## Ti$_{7}$Ni$_{6}$ (R$\bar{3}$m), (11$\bar{2}$6) facet
r²SCAN results
E$_{surf}$: 2.26 J/m2

## niobium indium carbide MAX phase (P6$_{3}$/mmc)
anisotropic Eliashberg theory in PBEsol results
superconducting transition temperature from anisotropic Eliashberg theory: 0.0 K
observed: superconducting temperature 7.5 K

## ZrHg (P4/mmm)
rev-vdW-DF2 results
calculated E$_{gap}$: 0.00 eV

## AgCuZnSnSe4 (I-4)
r²SCAN results
lattice thermal conductivity along the a axis at 300 K from the Boltzmann transport equation with r2SCAN: 2.17 W/m-K
component of the lattice thermal conductivity tensor along b at 300 K (DFT-r2SCAN, BTE): 2.17 W/m-K
c-axis lattice thermal conductivity at 300 K from the Boltzmann transport equation with r2SCAN: 2.14 W/m-K
mean free path above which phonons carry half of the heat at 300 K (Boltzmann transport, r²SCAN): 94.0 nm
directionally averaged lattice thermal conductivity κ$_{l}$ at 300 K for a monoisotopic composition (Peierls–Boltzmann equation, r2SCAN): 2.18 W/m-K
four-phonon (4ph) share of scattering among the phonons responsible for heat transport at 300 K from the Peierls–Boltzmann equation in r2SCAN: 26.3 %

## La$_{7}$Se$_{8}$ (Fm$\bar{3}$m)
r2SCAN+rVV10 results
formation enthalpy: -2.27 eV atom⁻¹

## Ga$_{4}$GeAs$_{2}$Se (I$\bar{4}$2m)
Boltzmann equation in r2SCAN+rVV10 results
Wigner coherence term as a fraction of the total lattice thermal conductivity at 300 K (r2SCAN, Boltzmann transport): 1.31 %
r2SCAN Boltzmann-transport lattice thermal conductivity anisotropy (highest/lowest direction) at 300 K: 1.13
lattice thermal conductivity along the least conductive direction at 300 K (BTE, r2SCAN): 15.57 W/m-K
mean phonon Γ/ω at 300 K (r2SCAN BTE): 0.69 %
average lattice thermal conductivity at 300 K from the Boltzmann transport equation with r2SCAN: 16.87 W/m-K

## AgCuHgSiS$_{4}$ (I$\bar{4}$)
HSE results
calculated E$_{gap}$: 1.46 eV

## BeZnPb$_{2}$As$_{4}$ (I$\bar{4}$)
r²SCAN results
remark: without scattering by electrons
lattice thermal conductivity along the a axis at 300 K from the Boltzmann transport equation with r2SCAN: 10.28 W/m-K
component of the lattice thermal conductivity tensor along b at 300 K (DFT-r2SCAN, BTE): 10.28 W/m-K
c-axis lattice thermal conductivity at 300 K from the Boltzmann transport equation with r2SCAN: 8.71 W/m-K
directionally averaged lattice thermal conductivity κ$_{l}$ at 300 K for a monoisotopic composition (Peierls–Boltzmann equation, r2SCAN): 9.84 W/m-K
r2SCAN-BTE phonon thermal conductivity at 300 K, maximised over all directions: 10.28 W/m-K

## Zr$_{3}$Cd$_{2}$O (P4$_{1}$32)
r²SCAN results
calculated density: 7.97 g/cm^3
signed distance to the hull of all other phases (positive above): 32 meV/atom
cohesive energy E$_{c}$: 4.71 eV atom⁻¹
DOS at E$_{F}$: 0.66 per eV per atom

## MnPtAl (P6$_{3}$/mmc)
r2SCAN+DMFT at 600 K with a fixed double counting, paramagnetic, with an assumed rate for phonons results
thermoelectric power calculated within DMFT at 600 K: 18 uV/K

## Cr3Si-type triniobium aluminide
r²SCAN results
square root of the Fermi-surface average of v_F²: 2.73 10⁵ m/s
unscreened plasma frequency along a: 4.36 eV
ħω_p,b: 4.36 eV
plasma energy along the c direction: 4.36 eV

## Mg2NiNb2O8 (C2/c)
r²SCAN results
incompressibility: 158 GPa

## Mg$_{2}$Ti$_{3}$O$_{8}$ (P6$_{3}$mc)
r2SCAN+rVV10 results
rigidity modulus: 70 GPa
E-modulus: 183 GPa

## Sr$_{5}$Bi$_{2}$O$_{2}$ (P4/mmm)
r2SCAN+rVV10 results
incompressibility: 48 GPa

## Li$_{2}$NiO$_{2}$F (C2/m)
r2SCANh results
cell volume per atom: 8.2 Å³ per atom

## Mo$_{2}$Co$_{3}$Si (P6$_{3}$/mmc)
r2SCAN+rVV10 results
remark: the magnetic order is undecided
total magnetic moment per atom: 0.09 μB/atom

## Fe$_{4}$Ge (I4/m), (1 0 0) facet
r²SCAN results
E$_{surf}$: 1.92 J/m2

## BiGaO3 (Pcca)
HSE results
calculated minimum direct band gap: 3.17 eV

## chalcopyrite MgSiP2 (I-42d), gap: G0W0, wavelength: 589, thickness: 500
r2SCAN with independent particles and G0W0's gap results
variation of the optical absorption onset with polarisation: 0.28 eV
absorption coefficient at 589 nm: 0.00 per μm
photovoltaic efficiency limit for an absorber thickness of 500 nm: 2.3 %
IPA optical dielectric constant: 7.27
observed: electronic permittivity 7.423 (single crystal, in the basal plane, ellipsometry)

## Cd$_{3}$Ta$_{6}$O$_{11}$ (P$\bar{3}$m1)
r2SCAN+rVV10 results
cell volume per atom: 12.8 Å³ per atom

## La$_{3}$ScO$_{6}$ (Ia$\bar{3}$)
r²SCAN results
calculated density: 5.57 g/cm^3
signed distance to the hull of all other phases (positive above): 119 meV/atom
cohesive energy E$_{c}$: 6.93 eV atom⁻¹

## Sr2Cd6In (P-3m1)
r²SCAN results
rigidity modulus: 10 GPa
E-modulus: 27 GPa

## germanium(II) telluride (Cmcm)
r2SCAN+D4 results
four-phonon (4ph) share of scattering among the phonons responsible for heat transport at 300 K from the Peierls–Boltzmann equation in r2SCAN: 15.9 %
mean free path above which phonons carry half of the heat at 300 K (Boltzmann transport, r²SCAN): 16.8 nm
κ$_{L}$ enhancement of the isotopically pure crystal over natural abundance at 300 K in r2SCAN with van der Waals interactions: 2.6 %

## Mo3Sb2O12 (P21/c)
HSE results
formation enthalpy: -1.70 eV atom⁻¹